Computed values

compound  symmetry  system  method  remark  result  measured
orthorhombic Ge5Si  Imm2  -  PBEsol  -  volume 22.3 Å3/atom  -
orthorhombic Ta2W  Fmmm  -  PBEsol+SOC  -  mean density of states in a window of roughly ±0.2 eV centred on EF 0.928 states/eV per atom; mean magnitude of the group velocity on the Fermi surface 5.490 10⁵ m/s  -
CoPt4Ni3Si8  Pm  +2.4% uniaxial strain along [001], other dimensions held  WC  -  mean density of states in a window of roughly ±0.4 eV centred on EF 0.297 states/eV per atom  -
rhombohedral Na2SnMoO6  R-3  -  PBE  -  ΔHf -1.81 eV atom⁻¹  -
trigonal ordered HgS0.5Se0.5  P3m1  -  PBEsol  -  volume 27.3 Å3/atom  -
cubic Nb  Fm-3m  -  PBEsol  -  mass density 8.521 g/cm3; mean nearest-neighbour distance 2.947 Å; a-axis lattice constant 4.168 Å; average of the 12 shortest interatomic distances from the Nb site 2.947 Å  Nb (Im-3m): density 8.57 g/cm³ (at STP)
cubic Ag2AuIn  Fm-3m  -  PBEsol  -  mean density of states in a window of roughly ±0.2 eV centred on EF 0.286 states/eV per atom; mean magnitude of the group velocity on the Fermi surface 12.66 10⁵ m/s  -
Sc2CS  P3m1  -2.25% biaxial strain in the (0001) plane  PBE  -  strain energy 7.238 meV atom⁻¹; direction-averaged in-plane stress σip (positive for tension) -2.562 GPa  -
YScInN3  I4mm  -  MACE-MPA-0 (machine-learned potential)  -  volume 13.2 Å3/atom  -
Al2AsSb  R3m  +1.6% biaxial strain in the (0001) plane, other dimensions held  PET-OMat-S+D3(BJ) (machine-learned potential)  without LO-TO splitting  top zone-centre optical mode 352 cm-1  -
orthorhombic Fe2PtNi5  Pmm2  +3% uniaxial strain along [001], other dimensions held  PBEsol  -  mean density of states in a window of roughly ±0.4 eV centred on EF 0.922 states/eV per atom; degree of spin polarisation around EF -55.76 %; largest atomic spin magnetic moment 2.947 μB; strain energy 9.171 meV atom⁻¹; σ_uniaxial (tensile > 0) 8.728 GPa  -
orthorhombic SiSe2  Ibam  -  HSE03  -  calculated minimum direct band gap 2.484 eV  -
hexagonal SbNbS4  P-6m2  +2% biaxial strain in the (0001) plane, other dimensions held  MS2  -  mean density of states in a window of roughly ±0.2 eV centred on EF 0.697 states/eV per atom  -
CeS  Fm-3m  -  revPBE  doubtful  mean density of states in a window of roughly ±0.2 eV centred on EF 2.465 states/eV per atom  -
WReO6  -  isolated sheet, +1% biaxial strain in its plane  PBEsol  doubtful  work function Φ 6.71 eV  -
monoclinic Cu2ScAlO4  C2/m  +0.5% uniaxial strain along [010]  r2SCAN  -  strain energy 0.140 meV atom⁻¹; σ_uniaxial (tensile > 0) 1.044 GPa  -
TaMo2N3  P-3m1  -  PET-MAD-S 1.6 (machine-learned potential)  -  bulk modulus 291 GPa  -
trigonal ordered ZnSe0.5Te0.5  P3m1  +1% uniaxial strain along [0001]  Stillinger-Weber (force field)  -  minimum optical phonon frequency ω_min at the Γ point (imaginary modes negative) 76.03 cm-1  -
trigonal RhCo4Ni  P3m1  +2.25% uniaxial strain along [1-100]  PBEsol  -  a-axis lattice constant 2.555 Å; lattice constant c 12.07 Å; mass density 9.822 g/cm3; mean nearest-neighbour distance 2.444 Å; smallest first-neighbour distance of rhodium 2.498 Å; largest Rh–ligand distance in the first coordination shell 2.593 Å  -
tetragonal CrRe2MoO12  P4mm  -  SevenNet-0 (machine-learned potential)  -  volume 14.0 Å3/atom  -
tetragonal RuFe2Pd  P4/mmm  -0.8% biaxial strain in the (001) plane  PBE  doubtful  volume 13.5 Å3/atom  -
trigonal GeTaCSn  P3m1  -  PBEsol  -  volume 18.0 Å3/atom  -
geikielite (MgTiO3)  -  -  MACE-MPA-0 (machine-learned potential)  -  volume 10.6 Å3/atom  volume 10.25 Å³/atom (diffraction)
tetragonal SrHfO3  I4/mcm  +2.25% uniaxial strain along [100], other dimensions held  PBE  -  minimum optical phonon frequency ω_min at the Γ point (imaginary modes negative) -86.16 cm-1; average electronic part of the relative permittivity 4.368; n_avg (long-wavelength limit, mean over directions) 2.090  -
ZrGeO4  Cmmm  -  PBE  -  ΔHf -2.43 eV atom⁻¹  -
NbTi3O8  C2/m  -0.75% biaxial strain in the (001) plane  PBE  -  largest atomic spin magnetic moment 0.120 μB; strain energy 1.294 meV atom⁻¹; direction-averaged in-plane stress σip (positive for tension) -2.200 GPa  -
hexagonal MgFBr  P63/mmc  -  LAK  -  hole conductivity effective mass (directional harmonic mean) 1.586 m₀  -
Cu3N  Pm-3m  -1.2% uniaxial strain along [001]  PBEsol  -  strain energy 2.000 meV atom⁻¹  -
triclinic Co4TiSiO8  P1  -  PBE+U  -  largest atomic spin magnetic moment 2.710 μB  -
cubic MoSb  Pm-3m  -  r2SCAN  -  C44 88.42 GPa; ν (Hill average) 0.276; longitudinal wave velocity of the polycrystalline aggregate 5.421 km/s; polycrystalline shear wave velocity 3.016 km/s; Debye temperature from elastic constants 381.3 K  -
rhombohedral ordered InGa0.5Al0.5Se3  R3  -  SevenNet-l3i5 (machine-learned potential)  -  C44 6.67 GPa; ν (Hill average) 0.405; longitudinal wave velocity of the polycrystalline aggregate 3.727 km/s; polycrystalline shear wave velocity 1.491 km/s; Debye temperature from elastic constants 173.8 K  -
trigonal Mg2CdPAs  P3m1  -1.2% biaxial strain in the (0001) plane  PBE0@PBE  -  calculated bandgap 1.75 eV  -